Calculated properties

Formula & Symmetry & System & Method & Remark & Top optical phonon [cm⁻¹] & observed \\
\hline
InAl3N3Sb & Pm & on the lattice of InAl3N3As & SevenNet-0 (machine-learned potential) & without LO-TO splitting & 687 & - \\
Cu2InGaSe2Te2 & C2 & - & PBEsol & without LO-TO splitting & 211 & - \\
MgO6Sr5 & C2/m & +3% biaxial strain in the (100) plane & PBEsol & without LO-TO splitting & 433 & - \\
As2Ca2GaIn & P4mm & at 3 GPa & r²SCAN & without LO-TO splitting & 265 & - \\
O2S & P2_12_12_1 & at 2 GPa & rVV10 & without LO-TO splitting & 1231 & O2S (Aea2) at ambient pressure: highest zone-centre phonon 1322 cm⁻¹ (infrared absorption) \\
Ca4BiTe2Br & I4/mmm & - & HSE06 & without LO-TO splitting & 180 & - \\
CuGe2MnY & I-4m2 & - & LDA & without LO-TO splitting & 278 & - \\
Al5TaTi2 & Pmmm & - & PET-OMAD-S (machine-learned potential) & without LO-TO splitting & 355 & - \\
BaMoO4 & I41/amd & - & r²SCAN & without LO-TO splitting & 924 & BaMoO4 (I41/a): highest zone-centre phonon 892 cm⁻¹ (spontaneous Raman) \\
4H-SiC & P63mc & started as P63mc & r²SCAN & without LO-TO splitting & 928 & SiC (3-layer polytype, F-43m): highest zone-centre phonon 795 cm⁻¹ (Raman) \\
Hg7S5Te2 & R3m & - & PET-MAD-S 1.6 (machine-learned potential) & without LO-TO splitting & 274 & - \\
Ba2O6SrW & Fm-3m & on the lattice of Ba2SrSeO6 & r2SCAN+D3(BJ)-ATM & without LO-TO splitting & 934 & - \\
Ba2BrGaO3 & P4/nmm & - & r²SCAN & without LO-TO splitting & 607 & - \\
Ca2CuO3 & Immm & +2% biaxial strain in the (100) plane & CHGNet 0.3.0 (machine-learned potential) & without LO-TO splitting & 504 & unstrained Ca2CuO3 (Immm): highest zone-centre phonon 670 cm⁻¹ (powder, FTIR transmission) \\
S3Se5Sn3Ti & P3m1 & +1.6% uniaxial strain along [1-100], other dimensions held & r2SCAN+D3(BJ) & without LO-TO splitting & 331 & - \\
CuInPd2 & Fm-3m & on the lattice of HfPd2In & optB88-vdW & without LO-TO splitting & 135 & - \\
BaCuInSi2 & I-4m2 & - & PBEsol & without LO-TO splitting & 384 & - \\
K3LuNb2O8 & P-3m1 & - & SevenNet-0 (machine-learned potential) & without LO-TO splitting & 871 & - \\
Au3ZnAl2 & P4/mmm & - & PBEsol & without LO-TO splitting & 270 & - \\
MgNbTi2 & P4/mmm & - & PET-OMat-S (machine-learned potential) & without LO-TO splitting & 271 & - \\
MoS3TaTe & P3m1 & - & rVV10 & without LO-TO splitting & 414 & - \\
Ni3Ti4W & P4/mmm & - & r²SCAN & without LO-TO splitting & 319 & - \\
CdIn2O6Si & R3 & - & r2SCAN+D4 & without LO-TO splitting & 709 & - \\
H6Mg2Sr & P4/mmm & at 4 GPa & PBEsol & without LO-TO splitting & 1927 & - \\
CrB-type BV & Cmcm & - & PET-OMAD-S (machine-learned potential) & without LO-TO splitting & 781 & - \\
F4In2Sr & I4/mmm & - & vdW-DF2 & without LO-TO splitting & 323 & - \\
CaS3Sn2 & P-3m1 & - & PBEsol & without LO-TO splitting & 255 & - \\
F6KRh & R-3 & at 5 GPa & PBEsol & without LO-TO splitting & 647 & - \\
Cu4Ni & I4/m & on the lattice of TiCu4 & HSE06 & without LO-TO splitting & 188 & - \\
CO6Sr2W & P-1 & - & MACE-MPA-0 (machine-learned potential) & without LO-TO splitting & 670 & - \\
CrB-type CoY & - & - & r²SCAN & without LO-TO splitting & 275 & - \\
Si2Y & P6/mmm & - & PBEsol+U & without LO-TO splitting & 418 & - \\